DFT results

In experiments on SrF2 (Fm-3m), the Debye temperature is 380 K. Within r2SCANh, fluorite-type SrF2 is found to have a Debye temperature of 380 K.
Measurements on Be2SiO4 (R-3) find a C33 of 391 GPa and a C44 of 91.4 GPa. Within vdW-DF-cx, Be2SiO4 (space group R-3, No. 148) is found to have an elastic constant C33 of 371 GPa, an elastic constant C44 of 81.9 GPa and an elastic constant C66 of 87.1 GPa.
In experiments on Ti2GaN (P63/mmc), the bulk modulus is 189 GPa (hexagonal, fit to compression data up to about 50 GPa). MAX-phase Ti2GaN was studied in vdW-DF2, where its bulk modulus equals 134 GPa.
As measured, LuPd (Pm-3m) has a volume of 19.91 Å³/atom (diffraction). B2 LuPd was studied in r2SCAN+D3, where its volume equals 19.6 Å³ per atom.
Experiment gives I (Cmce) a = 7.258, b = 4.783, c = 9.824 Å (293 K, selected crystallographic value, on the paper's own axes). Within r2SCAN0, orthorhombic I (space group Cmce) is found to have a lattice constant a of 7.624 Å, a lattice constant b of 4.720 Å and a lattice constant c of 9.949 Å.
Experimentally, SrC2 (I4/mmm) has a = 4.11, c = 6.68 Å (tetragonal). tetragonal SrC2 was studied in r²SCAN, where its lattice constant a equals 4.102 Å.
Measurements on ThOTe (P4/nmm) find a = 4.12, c = 7.56 Å (PbFCl type, X-ray diffraction). ThOTe (space group P4/nmm) was studied in vdW-DF3-opt2, where its lattice constant a equals 4.130 Å and its lattice constant c equals 7.564 Å.
C15 PrPt2 was studied in optB86b-vdW, where its formation energy equals -1.05 eV per atom.
In the lab, CsAu (Pm-3m) shows a = 4.258 Å (293 K, diffraction). CsCl-type CsAu (space group Pm-3m, No. 221) was studied in optB88-vdW, where its lattice constant a equals 4.256 Å.
rock-salt PdH was studied in optB88-vdW, where its isotropic shear modulus equals 31.3 GPa, its isotropic Young's modulus equals 88.7 GPa, its isotropic Poisson's ratio equals 0.415, its elastic constant C11 equals 191 GPa, its elastic constant C12 equals 166 GPa and its elastic constant C13 equals 166 GPa.
Experiment gives KVO3 (Pbcm) a volume of 15.87 Å³/atom (diffraction). Within PBE0, KVO3 (space group Pbcm, No. 57) is found to have a volume of 16.3 Å³ per atom.
Within PBE0, MnGa4 (space group Im-3m, No. 229) is found to have a volume of 17.9 Å³ per atom.